DFT results

KNaRh2O4 in P2/m; HSE06; calculated bandgap energy 2.8 eV
Mg2ZnTeO6 in P-1, triclinic; PBE0; calculated bandgap energy 5.1 eV
RaHfSeS2 in I4/mcm, tetragonal; r²SCAN+rVV10; calculated bandgap energy 1.4 eV
RhH2 in R-3m, rhombohedral; r2SCAN; calculated bandgap energy 0.0 eV
Mg2PdO4 in Imma, orthorhombic; HSE06; calculated bandgap energy 2.5 eV
SiBr2 in Pnma; HSE06; calculated bandgap energy 2.6 eV
zircon-type YAsO4; HSE06; calculated bandgap energy 6.2 eV
YP2O6F in I2_12_12_1, orthorhombic; r2SCAN; calculated bandgap energy 6.1 eV
CsSi4(SeH)3Se7 in R3; r²SCAN+rVV10; calculated bandgap energy 3.0 eV
Rb2WO2F4 in Cm, monoclinic; HSE06; calculated bandgap energy 5.9 eV
MgZn3Ti2O8 in C2/c, monoclinic; r2SCAN; calculated bandgap energy 2.1 eV
Li3AuS2 in Ibam; HSE06; calculated bandgap energy 2.8 eV
ilmenite CdTiO3 in R-3; HSE06; calculated bandgap energy 4.7 eV; vs experiment: CdTiO3 (R-3): band gap 4.03 eV (film, 174.85 nm, UV-Vis transmission)
CsTl3I4 in Cmmm, orthorhombic; G0W0 with spin-orbit coupling; calculated bandgap energy 3.5 eV
CsCd4As3 in P4/mmm; r²SCAN+rVV10; calculated bandgap energy 0.6 eV
NiSi3P4 in P-43m, cubic; an optimally tuned hybrid; calculated bandgap energy 0.8 eV